{"formula": "KNaTeO3", "sg": "R3c", "xc": "r2SCAN+rVV10", "volume [Å³/atom]": 17}
{"formula": "monoclinic Ba₃Ga₂TiO₈", "sg": "No. 7", "xc": "HSE06 hybrid DFT", "theoretical band gap [eV]": 3.8}
{"formula": "Na3Au", "sg": "Cmme", "xc": "DFT (PBEsol)", "density [g/cm³]": 3.91, "states at Fermi level [per eV per atom]": 0.36}
{"formula": "hexagonal sodium hydride (NaH)", "sg": "No. 194", "xc": "r2SCAN meta-GGA", "density [g/cm³]": 1.21, "energy above competing phases [meV/atom]": 36, "experiment": "NaH (rock salt, Fm-3m): density = 1.38 g/cm³ (direct determination)"}
{"formula": "orthorhombic lithium aluminum selenide (LiAlSe₂)", "sg": "No. 33", "xc": "DD-r2SCANH with spin-orbit coupling", "theoretical band gap [eV]": 4.9, "experiment": "band gap = 3.6 eV (powder, optical band gap)"}
{"formula": "cubic sodium lanthanum sulfide (NaLaS₂)", "sg": "No. 227", "xc": "PBEsol, at 300 K with vibrations", "volume at 300 K with vibrations by PBEsol [Å³ per atom]": 25.53}
{"formula": "cubic LaAu₂Tl", "sg": "No. 225", "xc": "DFT (PBE)", "magnetic moment [μB/atom]": 0.0}
{"formula": "RbTaO2Cl2", "sg": "P4/mmm", "case": "gap: G0W0", "xc": "the Bethe-Salpeter equation (on r2SCAN's bands, from G0W0's gap)", "theoretical photon energy of the first bright exciton (counted from G0W0's gap) [eV]": 4.13}